tetragonal TiVO$_{4}$ (I$\bar{4}$m2, No. 119) (under +4.5% shear between [110] and [001]) was studied in DFT-r2SCAN, where its net spin moment equals 0.17 μ_B/atom. tetragonal Sr$_{2}$ZrTiO$_{6}$ (I4/m, No. 87) was studied in DFT-PBE, where its heat of formation equals -3.20 eV per atom. Within r²SCAN+rVV10, a sheet of FeCl2 (remark: doubtful: the run may have ended in a false, metastable or unconverged electronic or spin state) is found to have a theoretical band-gap energy of 0.00 eV. Within MEAM (force field), γ′-Ni$_{3}$Al (uniaxial [001] strain of +1.6%) is found to have an elastic strain energy of 1.406 meV/atom and a uniaxial stress (tension positive) of 2.499 GPa. CsCl-type CsBr (Pm-3m) was studied in DFT-PBE, where its heat of formation equals -1.85 eV per atom. Experiment gives it a formation enthalpy of -405.8 kJ/mol (298.15 K, evaluated thermochemical data). Sb2TiAlO6 (Pmm2) was studied in DFT-PBEsol, where its cell volume per atom equals 12.1 Å3/atom. Within revPBE, tetragonal MnCoPt$_{3}$Ni$_{3}$ (P$\bar{4}$m2, No. 115) is found to have a cell volume per atom of 13.4 Å3/atom. Within GFN1-xTB (tight binding), zinc-blende Si$_{0.5}$Ge$_{0.5}$ (ε$_{biax}$ = +1.5% in the (001) plane, all other strains zero) (remark: without LO-TO splitting) is found to have a highest phonon wavenumber at q = 0 (without LO–TO splitting) of 314 cm⁻¹. Experimentally, Si0.5Ge0.5 (diamond-type random alloy, Fd-3m) has a highest zone-centre phonon of 490 cm⁻¹ (film, 300 K, Raman scattering).